First-principles data

Compound & Symmetry & System & Functional & Cell volume per atom [Å³ per atom] & measured \\
\hline
NiAs-type PtSn & P63/mmc & -3.6% biaxial strain in the (0001) plane & GGA-PBEsol & 19 & unstrained PtSn (P63/mmc): volume = 19.78 Å³/atom (diffraction) \\
Zn2STe & P-4m2 & +3.6% biaxial strain in the (001) plane & LDA & 23 & - \\
hawleyite (CdS) & - & (111) in-plane biaxial strain of -0.75% & Stillinger-Weber (force field) & 25 & unstrained CdS (F-43m): volume = 24.81 Å³/atom (diffraction) \\
Lu & P63/mmc & - & PET-OMAD-S (machine-learned potential) & 27 & volume = 29.69 Å³/atom (diffraction) \\
AuCu3-type Sn3Y & - & - & PET-MAD-S 1.6 (machine-learned potential) & 26 & - \\
hcp Ti & - & at 6 GPa & PET-MAD-S 1.6 (machine-learned potential) & 16 & Ti (P63/mmc) at ambient pressure: volume = 17.64 Å³/atom (diffraction) \\
ZrNb2C3 & P-3m1 & - & PET-OMAD-S (machine-learned potential) & 12 & - \\
rock-salt MgO & - & -1.6% strain applied along the [001] axis & PET-OMAD-S (machine-learned potential) & 9 & unstrained MgO (Fm-3m): volume = 9.34 Å³/atom (296 K, diffraction) \\
gamma AlTi & - & (001) in-plane biaxial strain of +3% & PET-OMAD-S (machine-learned potential) & 16 & - \\
cubic AsB & F-43m & - & PET-OMat-S+D3(BJ) (machine-learned potential) & 14 & volume = 13.63 Å³/atom (diffraction) \\
Al3Co2Rh & P-3m1 & - & PET-OMAD-S (machine-learned potential) & 12 & - \\
rock-salt CsF & Fm-3m & - & GGA-PBEsol & 26 & volume = 27.11 Å³/atom (diffraction) \\
AgAl3 & Cmmm & - & GGA-PBEsol & 16 & - \\
rock-salt CsH & Fm-3m & - & LDA & 31 & volume = 32.40 Å³/atom (diffraction) \\
CdS2Sn & P-6m2 & - & WC & 26 & - \\
AlRuTiW & F-43m & - & GGA-PBEsol & 14 & - \\
cubic Na3SbSe4 & - & (001) in-plane biaxial strain of +0.5% & PET-OMat-S (machine-learned potential) & 27 & unstrained Na3SbSe4 (I-43m): volume = 26.38 Å³/atom (diffraction) \\
rock-salt SSr & - & at 4 GPa & GGA-PBEsol & 25 & SSr (Fm-3m) at ambient pressure: volume = 27.26 Å³/atom (diffraction) \\
CSiTi & Cmmm & - & PET-MAD-S 1.6 (machine-learned potential) & 12 & - \\
alpha-Cr & - & at 6 GPa & MEAM (force field) & 12 & Cr (Im-3m) at ambient pressure: volume = 11.99 Å³/atom (diffraction) \\
AgTi2 & I4/mmm & - & GGA-PBEsol & 17 & - \\
3C-SiC & F-43m & -3.6% biaxial strain in the (001) plane & GGA-PBEsol & 10 & unstrained SiC (F-43m): volume = 10.35 Å³/atom (diffraction) \\
fcc Cu & - & at 3 GPa & GGA-PBEsol & 11 & Cu (Fm-3m) at ambient pressure: volume = 11.49 Å³/atom (180 K, diffraction) \\
cubic CsCdCl3 & Pm-3m & at 1 GPa & GGA-PBEsol & 28 & CsCdCl3 (Pm-3m) at ambient pressure: volume = 28.12 Å³/atom (diffraction) \\